Computed values

WC predicts that the (010) surface of Sc2TiSiO7 [Cm] (8.7 Å film) has an E_vac − E_VBM of 6.38 eV.

rev-vdW-DF2 gives PbSiSe3 [R3m] a near-Fermi-level density of states (DOS, window half-width ≈ 0.4 eV) of 0.230 states/eV per atom.

HSE06@PBE gives a two-dimensional (2D) nanosheet of indium monoiodide [Cmcm] (3-layer-thick film) a CBM depth below vacuum of 3.04 eV.

GGA-PBE gives the (0 1 0) CoPdAs surface [Pnma] (5.5 Å thin film) a near-Fermi-level density of states (DOS, window half-width ≈ 0.2 eV) of 0.767 states/eV per atom.

PBE+D3(BJ) gives InGa3TeSe3 [P3m1] a lattice parameter a of 3.914 angstrom and a lattice parameter c of 16.44 angstrom.

GGA-PBEsol predicts that neutral H in an interstitial position in Ba2TiTaO6 [P4/mmm] (30-atom supercell) has a largest displacement of a host atom of 0.501 angstrom.

LDA gives the (11-20) IrPtAu2 surface [P-6m2] (6.9 Å thin film) a vacuum work function of 5.39 eV.

r²SCAN gives InAlO3 [R3m] an atomic volume of 10.9 Å3/atom.

GGA-PBEsol gives the (1 1 0) B2 TiZn surface (4.4 Å thin film) a surface energy γ of 1.95 J m-2.

LDA predicts that TaSi [P63/mmc] has a ΔHf of 0.29 eV atom⁻¹.

Experiment gives GeS0.5Se0.5 (alloy, Pnma) a band gap of 1.28 eV (optical absorption). HSE06@PBE predicts that ordered GeS0.5Se0.5 [P21/m] has a calculated band gap of 1.42 eV.

GGA-PBEsol gives AlBP2 [C2/m] a minimum nearest-neighbour distance of 1.933 angstrom.